With HSE06, we obtain for rock-salt cadmium sulfide (Fm-3m) a calculated direct gap Eg,dir of 2.588 eV. Experimentally, CdS (hexagonal, P63mc) has a band gap of 2.42 eV.
With rVV10, we obtain for Sb3GaSe2S2Te2 (Cm) a calculated direct gap Eg,dir of 0.643 eV.
With HSE06, we obtain for SnHfO3 (P21/m) a calculated direct gap Eg,dir of 2.898 eV.
Calculations on Sr2HfSe4 (Pbam) with HSE06 yield a calculated direct gap Eg,dir of 1.866 eV.
Calculations on lithium disulfide (P-1) (same cell size and shape as LiSe) with HSE06 yield a calculated direct gap Eg,dir of 3.219 eV.
With PBEsol, we obtain for CdHgS2 (I-42d) (biaxially strained by +1% in the (100) plane) a calculated direct gap Eg,dir of 0.158 eV.
With revM11, we obtain for Rb2AuI (R-3m) a calculated direct gap Eg,dir of 7.405 eV.
With HSE06, we obtain for Sr2CP2BrI (Cm) a calculated direct gap Eg,dir of 2.274 eV.
Calculations on SnPtS3Se (Cm) with DSH yield a calculated direct gap Eg,dir of 1.949 eV.
Calculations on Ga3PAsSb (Cm) with GW (G0W0@HSE06) yield a calculated direct gap Eg,dir of 1.530 eV.
With HSE06+D3(BJ), we obtain for gray selenium (biaxially strained by +3% in the (0001) plane) a calculated direct gap Eg,dir of 2.111 eV. Experimentally, unstrained Se (P3221) has a smallest direct gap of 1.95 eV (at an unstated temperature).
With r2SCAN+D3(BJ), we obtain for ZrSn2S2Se4 (P3m1) a calculated direct gap Eg,dir of 1.225 eV.
Calculations on Al2BAs3 (P3m1) (under biaxial strain of +3% in the (0001) plane, other dimensions fixed) with HSE06 yield a calculated direct gap Eg,dir of 0.920 eV.
With QSGW, we obtain for Ga3BP4 (P-4m2) (+2.25% biaxial strain in the (001) plane) a calculated direct gap Eg,dir of 1.714 eV.
With HSE06, we obtain for germanium diselenide (Pa-3) (same cell size and shape as PbSe2) a calculated direct gap Eg,dir of 1.044 eV. In the lab, unstrained GeSe2 (P21/c) shows a band gap of 2.5 eV (crystalline).
With GW (G0W0@r2SCAN), we obtain for silver thiophosphate (Pmn21) (biaxially strained by +1% in the (100) plane) a calculated direct gap Eg,dir of 2.070 eV. Experimentally, unstrained Ag3PS4 (Pmn21) has a band gap of 2.43 eV (powder, diffuse reflectance).
Calculations on CdO (R3m) with sX-LDA yield a calculated direct gap Eg,dir of 0.969 eV. Experiment gives CdO (phase not stated) a smallest direct gap of 2.28 eV (100 K, thermoreflectance).
Calculations on HZO (Pc) (under biaxial strain of +1% in the (001) plane, other dimensions fixed) with MN15-L yield a calculated direct gap Eg,dir of 4.949 eV.
Calculations on CdAl4As4S (R3m) with HSE06 yield a calculated direct gap Eg,dir of 2.391 eV and a harmonic average of the effective mass of holes over crystal directions of 0.323 m₀.
With PBEsol, we obtain for Mg3CdO4 (C2/m) a calculated direct gap Eg,dir of 2.684 eV.
Calculations on K2NaSbO4 (I-4) with RS-DDH yield a calculated direct gap Eg,dir of 6.065 eV.
With r2SCAN, we obtain for MgCdZn2S4 (P-42m) (biaxially strained by +1% in the (001) plane) a calculated direct gap Eg,dir of 2.539 eV.
Calculations on MgZnO2 (P-4m2) (+2% uniaxial strain along [001]) with BLYP yield a calculated direct gap Eg,dir of 1.963 eV. Experimentally, MgZnO2 (alloy, P63mc) has a band gap of 4.5 eV (film).
Calculations on InAl4As2P3 (R3m) with PBEsol yield a calculated direct gap Eg,dir of 1.773 eV.